LaTiAl2O6 (R32) by MACE-MPA-0 (machine-learned potential) => formation energy -3.10 eV per atom
As3SbSeTe5 (Cm) by PBEsol (remark: doubtful: the gap is so narrow that the bands may be inverted) => mean electron effective mass 0.12 electron masses
MgZnSSe (Pmm2), +2% uniaxial strain along [001] by PBE => lowest optical phonon at the zone centre (negative if imaginary) 81.86 cm⁻¹, mean electronic relative permittivity 5.364
trigonal Al2LuLaO6 (No. 164), at 6 GPa by r²SCAN => hole mass (harmonic mean over directions) 2.079 m_e
tetragonal ordered PbSe0.5Te0.5 (No. 123) by PBE => lowest optical phonon at the zone centre (negative if imaginary) -46.31 cm⁻¹
anti-rutile Ti2N, +0.5% biaxial strain in the (001) plane by PET-OMat-S (machine-learned potential) => volume 12.5 Å³ per atom [experiment: unstrained Ti2N (P42/mnm): volume = 12.37 Å³/atom (diffraction)]
4H-ZnS, +1.5% shear strain between [11-20] and [1-100] by MACE-MPA-0 (machine-learned potential) => energy relative to the unstrained cell 0.417 meV/atom, shear stress 0.440 GPa
cubic BaSnO3 (Pm-3m) by LDA (remark: doubtful: it includes the strain energy of another functional's geometry) => formation energy -2.61 eV per atom
Mn3PdNi4 (Cmmm) by MACE-MPA-0 (machine-learned potential) => volume 12.6 Å³ per atom
trigonal Zn5CoO6 (No. 156) by LDA => net magnetic moment 0.25 μB per atom
monoclinic LiSbS2 (No. 15) by PBEsol => density 4.065 g/cm³, mean distance to the nearest neighbour 2.622 Å, lattice constant a 7.591 Å, lattice constant b 7.597 Å, lattice constant c 6.648 Å, β of the conventional cell 124.7 ° [experiment: a = 8.021, b = 7.924, c = 6.699 Å (293 K, powder X-ray diffraction, on the paper's own axes)]
orthorhombic ordered Mg0.75Zn0.25O (No. 47), -1% uniaxial strain along [100] by GW (G0W0@PBE) => calculated band gap 5.28 eV
rhombohedral Ca2N (No. 166), at 4.5 GPa by PBE => resistivity times mean free path, ρλ (in the basal plane) 20.75 10⁻¹⁶ Ω m², resistivity times mean free path, ρλ (along c) 156.3 10⁻¹⁶ Ω m²
orthorhombic RuSe2 (No. 58) by PBEsol => mean distance to the nearest neighbour 2.440 Å, lattice constant a 4.846 Å, lattice constant b 5.939 Å, lattice constant c 3.747 Å, mean distance from the Se site to its 4 nearest neighbours 2.475 Å
tetragonal WAs2 (No. 139) by MACE-MPA-0 (machine-learned potential) (remark: without LO-TO splitting) => highest zone-center phonon frequency 193 cm⁻¹
hexagonal ordered MoS1.5Te0.5 (No. 187), -1% biaxial strain in the (0001) plane by PBE+D3(BJ) => volume 18.5 Å³ per atom